First-principles data

Crystal	Symmetry	Case	Theory	Remark	Result	measured
monoclinic Cr2F5	C2/c, #15	-	MACE-MPA-0 (machine-learned potential)	-	volume per atom 13 A^3/atom	volume 12.87 Å³/atom (diffraction)
tetragonal Mg4CGe	P4/mmm, #123	-	PBE	doubtful: the cell is unstable against strain in DFT	K0 65 GPa	-
orthorhombic Al4Co2MoTi	Pmm2, #25	-	PBE	-	magnetic moment 0.2 μB/atom	-
orthorhombic ordered Si2.5Ge0.5C2	Imm2, #44	-3% uniaxial strain along [010]	PET-OMat-S (machine-learned potential)	-	volume per atom 12 A^3/atom	-